Computed values

hexagonal AuCuSn2 [P-6m2, #187], uniaxial strain ε = -1% along [1-100] by PBEsol -> density of states within about 0.2 eV of the Fermi level 0.342 states/eV per atom, energy relative to the unstrained cell 0.574 meV/atom, uniaxial stress, positive in tension -0.812 GPa
orthorhombic TaWMo2Se8 [Pmm2, #25], +1% biaxial strain parallel to (010) by PBE+D3(BJ) -> volume 20.4 Å³ per atom
antiperovskite Ca3SnO [Pm-3m, #221] by PBEsol -> volume 21.8 Å³ per atom [lab value: volume = 22.59 Å³/atom (diffraction)]
ZrTa4C5 [R-3m], -1.5% biaxial strain in the (0001) plane by PBEsol -> volume 11.0 Å³ per atom
α-AgGaO2 by PET-MAD-S 1.6 (machine-learned potential) -> volume 12.0 Å³ per atom [lab value: AgGaO2 (Pna21): volume = 13.59 Å³/atom (293 K, diffraction)]
orthorhombic MnCoPtNi [Pmmm, #47], +4.5% biaxial strain in (001), no Poisson relaxation by LDA -> density of states within about 0.2 eV of the Fermi level 1.339 states/eV per atom, mean Fermi velocity 2.390 10⁵ m/s, spin polarisation near the Fermi level 20.92 %, largest spin moment on one atom 2.833 μB
orthorhombic Al3AsSb2 [Imm2, #44] by PBE -> bulk modulus 54 GPa
B1 LiBr by r²SCAN -> energy of formation -1.85 eV per atom [lab value: formation enthalpy = -83.7 kcal/mol (single crystal, 298 K)]
rhombohedral Hf3ZrMo8 [R3m, #160], +1.6% biaxial strain parallel to (0001) by optB86b-vdW -> density of states within about 0.4 eV of the Fermi level 0.612 states/eV per atom
rhombohedral C [R-3m, #166], -2% biaxial strain parallel to (0001) by LDA -> lowest optical phonon at the zone centre (negative if imaginary) 23.19 cm⁻¹
FeBi [Cmcm] by LAK (remark: not the ground state) -> net moment 0.00 μB per atom
alpha-SrSi2 by MACE-MPA-0 (machine-learned potential) -> energy of formation -0.36 eV per atom [lab value: SrSi2 (I41/amd): formation enthalpy = -120.9 kJ/mol (298 K, Knudsen effusion mass spectrometry and weight loss)]